crystal	symmetry	case	lab value	method	result
NbRh2Zn	Fm-3m, No. 225	-	-	PBEsol	D(E) averaged from about 0.2 eV below to about 0.2 eV above EF 0.779 states/eV per atom; Fermi-surface average of vF 2.719 10⁵ m/s
vanadium disilicide	I4/mmm, No. 139	same cell size and shape as VGe2	unstrained VSi2 (P6222): shear modulus 147.9 GPa (single crystal, Hill average of measured single-crystal elastic constants), Young's modulus 331 GPa	HSE06	D(E) averaged from about 0.2 eV below to about 0.2 eV above EF 0.345 states/eV per atom; Fermi-surface average of vF 6.255 10⁵ m/s; Hill shear modulus 99.81 GPa; Young's modulus (Voigt–Reuss–Hill average) 224.3 GPa; elastic modulus C11 172.3 GPa; elastic modulus C12 94.99 GPa
Ag5Al2	I4/mmm, No. 139	-	-	optB88-vdW	D(E) averaged from about 0.2 eV below to about 0.2 eV above EF 0.242 states/eV per atom
Zr3Pd4In2	P-3m1, No. 164	-	-	PBEsol	D(E) averaged from about 0.2 eV below to about 0.2 eV above EF 0.543 states/eV per atom
Na6CdSn2	C2/m	-3% biaxial strain in the (100) plane	-	AM05	D(E) averaged from about 0.2 eV below to about 0.2 eV above EF 0.177 states/eV per atom
Mg2NiAl	P63/mmc, No. 194	uniaxial strain ∥ [1-100]: -1.5%	-	LDA	D(E) averaged from about 0.2 eV below to about 0.2 eV above EF 0.328 states/eV per atom
Sr2Au6Sn	C2/m, No. 12	-	-	HSE06	D(E) averaged from about 0.2 eV below to about 0.2 eV above EF 0.286 states/eV per atom
MgHf2B6	P6/mmm, No. 191	same cell size and shape as MgTi2B6	-	SCAN	D(E) averaged from about 0.2 eV below to about 0.2 eV above EF 0.135 states/eV per atom
Nb6AlSb	Pm-3, No. 200	-	-	HSE06	D(E) averaged from about 0.2 eV below to about 0.2 eV above EF 1.068 states/eV per atom
Fe6GaGe	P-6m2, No. 187	(0001) plane strained biaxially by -3%	-	SCAN	D(E) averaged from about 0.2 eV below to about 0.2 eV above EF 0.550 states/eV per atom; spin polarisation near the Fermi level -33.56 %; maximum local spin moment 2.469 μ_B
V2Ru	P-3m1, No. 164	-	-	HSE06	D(E) averaged from about 0.2 eV below to about 0.2 eV above EF 0.302 states/eV per atom; Hill shear modulus 128.9 GPa; Young's modulus (Voigt–Reuss–Hill average) 333.9 GPa; elastic modulus C11 432.4 GPa; elastic modulus C12 178.1 GPa; elastic modulus C13 204.4 GPa
Mn2Fe3Zn4	P-3m1	at 12 GPa	-	PBEsol	D(E) averaged from about 0.2 eV below to about 0.2 eV above EF 0.714 states/eV per atom; spin polarisation near the Fermi level -3.02 %; maximum local spin moment 2.671 μ_B
TiRuNi3Al3	Amm2	-0.8% uniaxial strain along [100]	-	PBEsol	D(E) averaged from about 0.2 eV below to about 0.2 eV above EF 0.630 states/eV per atom; E(ε) − E(0) 0.675 meV atom⁻¹; uniaxial stress (tension positive) -1.895 GPa
δ′-niobium nitride	P63/mmc, No. 194	+3% strain along the [11-20] axis, no transverse cell relaxation	-	PBEsol	D(E) averaged from about 0.2 eV below to about 0.2 eV above EF 0.224 states/eV per atom; Fermi-surface average of vF 4.635 10⁵ m/s; E(ε) − E(0) 17.18 meV atom⁻¹; uniaxial stress (tension positive) 17.00 GPa
Cr3Rh4	I4/mmm, No. 139	(001) plane strained biaxially by +3%	-	LAK	D(E) averaged from about 0.2 eV below to about 0.2 eV above EF 1.122 states/eV per atom
zirconium monosulfide	P4/nmm, No. 129	-	-	GFN1-xTB (tight binding)	D(E) averaged from about 0.2 eV below to about 0.2 eV above EF 3.762 states/eV per atom; Fermi-surface average of vF 0.789 10⁵ m/s